Calculated properties

DFT-PBEsol predicts that CoN [F-43m] has a density of states within about 0.4 eV of the Fermi energy of 0.702 states/eV per atom.

DFT-r2SCAN predicts that Sc₂AlGaN₄ [Pm, no. 6] (superlattice with 2/2 periodicity) has an electron effective mass m* of 0.34 m₀.

Measurements on CuAlO2 (delafossite 3R, R-3m) find a hole mass of 0.9 m_e (single crystal, in the basal plane, 300 K, ARPES). WC predicts that 2H-CuAlO₂ [P6₃/mmc, no. 194] (remark: doubtful) has a direction-averaged hole mass mh (harmonic mean) of 4.726 m₀.

SevenNet-l3i5 (machine-learned potential) gives HfTiFe₈Zn₂ [P-4m2, no. 115] (superlattice with 2/2 periodicity) a formation energy of -0.20 eV/atom.